With r²SCAN+SOC, we obtain for Hf5Hg4Al [P4/mmm] a formation energy from the elements of -0.2 eV/atom.
Calculations on UAs [P63/mmc] with DFT-LDA yield an average DOS within approximately ±0.2 eV of the Fermi level of 3.756 states/eV per atom, an average vF of 0.630 10⁵ m/s, a spin polarization ratio near the Fermi energy of 87.88 %, a largest local magnetic moment (spin contribution) of 2.101 μB and a relative total energy (Pm-3m phase taken as zero) of 471.6 meV atom⁻¹. Experiment gives UAs (Fm-3m) an ordered moment of 2.2 μB (for U).
Calculations on Ba2Hf13O22 [Cmce] with DFT-LDA yield a theoretical band gap of 0.0 eV.
With SevenNet-l3i5 (machine-learned potential), we obtain for ErSH [P-6m2] a mean atomic volume of 15 Å³ per atom.
Calculations on GaAlPAs [Cm] with r2SCAN meta-GGA yield a formation energy from the elements of -0.6 eV/atom.
With DFT (PBEsol), we obtain for Ni7Ag4 [C2/m] a magnetic moment per atom of 0.3 Bohr magnetons per atom.
Calculations on Sr2CN2H2 [P-3m1] with AM05 yield a CBM effective mass of 0.69 m_0.
With DFT (PBEsol), we obtain for SrMoFeP2 [I-4m2] (magnetic ordering: UUD) an average DOS within approximately ±0.4 eV of the Fermi level of 0.715 states/eV per atom, a spin polarization ratio near the Fermi energy of -7.50 % and a largest local magnetic moment (spin contribution) of 1.738 μB.
Calculations on In4AlN3Sb2 [Imm2] with MS0 (remark: doubtful: it includes the strain energy of another functional's geometry) yield a formation energy from the elements of 0.0 eV/atom.
Calculations on Mg4HgO5 [C2/m] with SevenNet-0 (machine-learned potential) (remark: without LO-TO splitting) yield a top zone-centre optical mode of 545 cm⁻¹.
With r²SCAN+D4, we obtain for C10H4P2S2 [P21/c] a CBM effective mass of 1.18 m_0.
Calculations on an atomically thin sheet of Ge2SeTe (+0.75% in-plane biaxial strain) with DFT (PBEsol) yield a lowest optical phonon frequency at Γ (imaginary shown as negative) of 60.59 cm⁻¹.
Calculations on Y3Cu3SeS5 [P31m] with PET-OMat-S (machine-learned potential) yield a mean atomic volume of 21 Å³ per atom.
With HSE06 hybrid DFT, we obtain for LiScSn2O6 [R3] (remark: doubtful) a directionally averaged hole effective mass (harmonic mean) of 4.395 m_0.
With PET-OMAD-S (machine-learned potential), we obtain for Hg2Cd6S7Se [P3m1] (+1% (11-20) biaxial strain) a mean atomic volume of 26 Å³ per atom.
With HISS, we obtain for K2Li2HfTe4 [C2/m] (remark: doubtful) a directionally averaged hole effective mass (harmonic mean) of 0.431 m_0.